Computed values

We ran GFN1-xTB (tight binding) on trigonal MoTiSSe3 (P3m1) (-2% biaxial strain in the (0001) plane) (remark: doubtful: it relaxed to a cell whose proportions differ from the given one's by over 8%) and found that its volume is 18.6 Å³ per atom.

When hexagonal MnRuAs (manganese ruthenium arsenide) (P-62m) is calculated with DFT (PBEsol), the density of states within about 0.2 eV of the Fermi level is 0.525 states/eV per atom, the spin polarisation near the Fermi level is -25.85 % and the largest spin moment on one atom is 3.428 μB.

When GeC7 (P-43m) (+0.5% biaxial strain in the (001) plane) is calculated with GFN1-xTB (tight binding), the theoretical smallest direct gap is 4.308 eV.

When orthorhombic B2NSb (Amm2) is calculated with DFT-LDA, the density of states within about 0.4 eV of the Fermi level is 0.263 states/eV per atom.

We ran HSE06 hybrid DFT on orthorhombic diniobium pentoxide (Pbam) (-1.5% biaxial strain in the (001) plane) and found that its theoretical smallest direct gap is 3.928 eV. As measured, unstrained Nb2O5 (orthorhombic, Pbam) has a band gap of 3.5 eV.

When hexagonal ruthenium monosilicide (P6_3/mmc) (started as wurtzite) is calculated with DFT (PBEsol), the energy relative to the P213 structure is 705.2 meV/atom.

When rhombohedral InBN2 (R3m) (at 4 GPa) is calculated with DFT (PBE), the change in volume is -2.416 %.

When Dy2Co2Cd (Pbam) is calculated with DFT (PBE), the formation energy is -0.21 eV per atom.

When CrVO4-type PVO4 (-2.4% uniaxial strain along [100]) is calculated with DFT (PBE) (remark: not the ground state), the largest spin moment on one atom is 1.504 μB, the energy relative to the unstrained cell is 4.398 meV/atom and the uniaxial stress, positive in tension is -5.257 GPa. Experimentally, PVO4 (Cmcm) has an ordered moment of 0.8 μB (for V, at 2 K, by neutron diffraction, on a powder).

We ran vdW-DF-C09 on orthorhombic Fe-Co-Pt-Ni compound FeCoPtNi (Pmm2) (+1.6% uniaxial strain along [010], other dimensions held) and found that its density of states within about 0.2 eV of the Fermi level is 1.035 states/eV per atom, its mean Fermi velocity is 2.744 10⁵ m/s, its spin polarisation near the Fermi level is -62.02 % and its largest spin moment on one atom is 2.745 μB.

When GeSi5C2 (Pmm2) (-0.5% biaxial strain in the (001) plane) is calculated with PBE+D3, the density of states within about 0.2 eV of the Fermi level is 0.103 states/eV per atom.

We ran DFT (PBEsol) on monoclinic ordered Cd0.75Zn0.25Se (Pm) (+1.6% uniaxial strain along [100]) and found that its volume is 26.8 Å³ per atom.

We ran DFT (PBEsol) on α-LiFeO2-type lithium indate (-1.2% biaxial strain in the (001) plane) and found that its mean electron effective mass is 0.28 electron masses.

When orthorhombic silver metagermanate (Cmc2_1) is calculated with PBE+D3(BJ), the formation energy is -0.78 eV per atom.

We ran PET-OMat-S (machine-learned potential) on Ga2Al3NAs4 (I-4m2) and found that its elastic constant C44 is 55.99 GPa.

When LuPd3 (Pm-3m) is calculated with DFT (PBEsol), the lattice constant a is 4.006 Å, the density is 12.77 g/cm³ and the mean distance to the nearest neighbour is 2.833 Å. Experimentally, it has a = 4.036 Å (diffraction).

When trigonal VWS2Se2 (P3m1) (-1% biaxial strain in the (0001) plane) is calculated with PBE+rVV10L, the theoretical band gap is 0.00 eV.

We ran AM05 on lead-tin yellow type I (Pb2SnO4) (P4_2/mbc) (at 2 GPa) and found that its mean electron effective mass is 0.29 electron masses.

We ran SevenNet-0 (machine-learned potential) on tetragonal SnPbO2Se (I4mm) and found that its volume is 18.0 Å³ per atom.

When tetragonal chromium orthoniobate (I-4m2) (+3% biaxial strain in the (001) plane, other dimensions held) is calculated with DFT (PBEsol), the net magnetic moment is 0.50 μB per atom.

We ran DFT (PBE) on In3AlB2P6 (Cm) (remark: doubtful) and found that its mean electron effective mass is 0.35 electron masses.

We ran PET-MAD-S 1.6 (machine-learned potential) on Ca3AsF3 (Pm-3m) and found that its longitudinal speed of sound in a polycrystal is 5.739 km/s, its transverse speed of sound in a polycrystal is 3.502 km/s and its elastic Debye temperature is 410.8 K.

When Ni3In (Pm-3m) is calculated with DFT (PBE), the volume is 13.1 Å³ per atom.

We ran DFT (PBE) on MnFe2CoNi8 (Pmm2) (+2.4% uniaxial strain along [010]) and found that its volume is 11.3 Å³ per atom.

We ran DFT (PBE) on NbMoN2 (P-6) (remark: doubtful: it includes the strain energy of another functional's geometry) and found that its formation energy is -0.68 eV per atom.

We ran DFT (PBEsol) on a sheet of WTe2 (+1.6% biaxial strain in its plane) and found that its density of states within about 0.2 eV of the Fermi level is 0.152 states/eV per atom, its energy relative to the unstrained cell is 7.589 meV/atom and its mean in-plane stress, positive in tension is 2.077 N/m.

We ran DFT-LDA on Te (P3121) (remark: doubtful) and found that its shear modulus (Hill average) is 26.15 GPa, its Young's modulus (Hill average) is 64.78 GPa, its elastic constant C11 is 61.09 GPa, its elastic constant C12 is 15.04 GPa, its elastic constant C13 is 37.83 GPa and its elastic constant C33 is 97.23 GPa. Experimentally, Te (P3121) has a shear modulus of 16.7 GPa (polycrystal, 298 K), a Young's modulus of 41.2 GPa (A8), a C11 of 32.7 GPa (single crystal, 295 K, sound velocity), a C12 of 8.45 GPa (single crystal), a C13 of 25.7 GPa (trigonal, single crystal, 298 K) and a C33 of 70.8 GPa (trigonal, single crystal, 298 K).

When cubic Ti-Co compound TiCo (Pm-3m) (-4.5% biaxial strain in the (001) plane) is calculated with DFT (PBE) (remark: doubtful), the density of states within about 0.2 eV of the Fermi level is 1.323 states/eV per atom, the mean Fermi velocity is 2.874 10⁵ m/s, the energy relative to the unstrained cell is 37.40 meV/atom and the mean in-plane stress, positive in tension is -6.182 GPa.

We ran PET-OMat-S (machine-learned potential) on a sheet of LiBr (remark: without LO-TO splitting) and found that its highest zone-center phonon frequency is 309 cm⁻¹.

We ran PBE+U on Sr3CaCo2O6 (Cm) and found that its formation energy is -2.48 eV per atom.

We ran Tersoff (force field) on wurtzite gallium mononitride (P6_3mc) (+1.5% biaxial strain in the (0001) plane) and found that its energy relative to the unstrained cell is 6.622 meV/atom and its mean in-plane stress, positive in tension is 6.099 GPa.

We ran PBE+D3(BJ) on trigonal PtSSe (P3m1) (P3m1 order with 20% unlike pairs) and found that its volume is 18.5 Å³ per atom.